Calculated properties

NH4H2PO3 in P21/c; r2SCAN+rVV10; dNN(H–O): 1.00 angstrom; dNN(N–H): 1.03 angstrom; dNN(H–P): 1.40 angstrom; dNN(P–O): 1.51 angstrom
K2OsO3 in P6_3/m, No. 176; r2SCAN shifted to the HSE06 gap; threshold energy for direct absorption of 1 per micrometer: 3.24 eV; theoretical blueshift of the absorption onset from the bandgap: 0.02 eV; threshold energy for direct absorption of 10 per micrometer: 5.91 eV; direct absorption coefficient at 589 nm: 0.00 per μm; η_max of an ideal 0.5 μm thick solar cell (direct transitions only): 0.7 %
SrLa2Rh9 in R-3m, No. 166; r²SCAN; optical absorption per unit volume of a small spherical particle in water between 400 and 700 nm: 13 μm²/μm³; optical absorption per unit volume of a small spherical particle in water between 700 and 1350 nm: 3.5 μm²/μm³
ScRh4In3 in I4/mmm, No. 139; r²SCAN; spectral reflectance R(λ) at 450 nm: 45 %; spectral reflectance R(λ) at 550 nm: 48 %; spectral reflectance R(λ) at 633 nm: 48 %; spectral reflectance R(λ) at 650 nm: 47 %
RhTe6I3 in R-3c; r2SCAN+rVV10; mean Bader atomic volume of rhodium: 17.8 Å³; mean Bader atomic volume of tellurium: 32.1 Å³; mean Bader atomic volume of iodine: 44.4 Å³
monoclinic MnV2O6; r2SCAN+U; electron density-of-states effective mass: 3.9 m_e; NC (300 K): 2e+20 cm⁻³; separation between the lowest conduction band and the next one of the same spin: 0.10 eV; energy separation to the opposite-spin conduction band minimum: 0.19 eV; hole effective mass mp*: 1.5 m_e; valence band DOS mass: 1.4 m_e
Cs2PbBrCl3 in I4mm, No. 107; r2SCAN+rVV10; me* (∥ ab): 0.28 m_e; conduction-band effective mass along c: 3.5 m_e
CoRh4Zn2Sn in P4/mmm, No. 123; r²SCAN; formation energy per atom: -0.36 eV per atom
La2NiAu3Al4 in P-4m2; r²SCAN; mean atomic volume: 20.1 Å³ per atom
CaMg6NiO8 in P4/mmm, No. 123; r2SCAN+U shifted to the HSE06 gap; real part of the refractive index at 589 nm with the electric field perpendicular to c: 1.81; refractive index along the c axis at 589 nm: 1.77
La2CoNiSi4 in Amm2, No. 38; r²SCAN; magnetic moment per atom: 0.00 μB per atom
Zr4InSn in P4/mcc, No. 124; r²SCAN; electron occupation of the 5s subshell per tin atom: 1.3; occupied Sn 5s band center relative to the Fermi level: -7.90 eV; electron occupation of the 5p subshell per tin atom: 3.0; occupied Sn 5p band center relative to the Fermi level: -2.76 eV
HfRu5Al4 in P4/mmm, No. 123; r²SCAN; dip position in the reflection spectrum: 630 nm; R at the reflectance dip: 32 %
CaAuZn4 in Cmcm, No. 63; r²SCAN; g(EF): 0.44 per eV per atom
C5H5NCl2 in P2_1/m, No. 11; r2SCAN+rVV10; mean atomic volume: 11.6 Å³ per atom [observed: volume = 12.09 Å³/atom (173 K, diffraction)]
NaBeH3 in P2_1/c, No. 14; r²SCAN; electron occupation of the 1s subshell per hydrogen atom: 1.2; centroid of the occupied H 1s PDOS (E_VBM = 0): -1.58 eV
ZrCo3Al2 in P4/mmm, No. 123; r²SCAN; dNN(Co–Al): 2.51 angstrom; dNN(Zr–Co): 2.70 angstrom
FeIn2Te4 in I-4, No. 82; r2SCAN+rVV10; dNN(Fe–Te): 2.63 angstrom; dNN(In–Te): 2.81 angstrom
KCaInCl4 in I4mm; r2SCAN+rVV10; dNN(Ca–Cl): 2.64 angstrom; dNN(In–Cl): 2.73 angstrom; dNN(K–Cl): 3.03 angstrom
Ba2ZnIn in P4/mmm; r²SCAN; imaginary dielectric function ε2 (interband only) at 0.5 eV: 99; imaginary dielectric function ε2 (interband only) at 0.75 eV: 34; imaginary dielectric function ε2 (interband only) at 1 eV: 24; imaginary dielectric function ε2 (interband only) at 1.25 eV: 21; imaginary dielectric function ε2 (interband only) at 1.5 eV: 15; imaginary dielectric function ε2 (interband only) at 2 eV: 14
Tl2Ni3F8 in C2/m, No. 12; r2SCAN+U; electron occupation of the 6s subshell per thallium atom: 1.9; centroid of the occupied Tl 6s PDOS (E_VBM = 0): -2.10 eV; electron occupation of the 6p subshell per thallium atom: 0.4; centroid of the occupied Tl 6p PDOS (E_VBM = 0): -3.03 eV; electron occupation of the 3d subshell per nickel atom: 8.1; centroid of the occupied Ni 3d PDOS (E_VBM = 0): -2.12 eV
Cs3AuPo in P6_3/m, No. 176; r2SCAN+rVV10; distance between nearest gold atoms: 2.72 angstrom; dNN(Cs–Au): 3.42 angstrom; dNN(Cs–Po): 3.90 angstrom
TlOsO3 in R-3, No. 148; r2SCAN+rVV10 shifted to the HSE06 gap; theoretical blueshift of the absorption onset from the bandgap: 0.07 eV; threshold energy for direct absorption of 10 per micrometer: 2.25 eV; direct absorption coefficient at 589 nm: 2.7 per μm; η_max of an ideal 0.5 μm thick solar cell (direct transitions only): 20.7 %
YbNiSn in Pnma, No. 62; r²SCAN; g(EF): 1.00 per eV per atom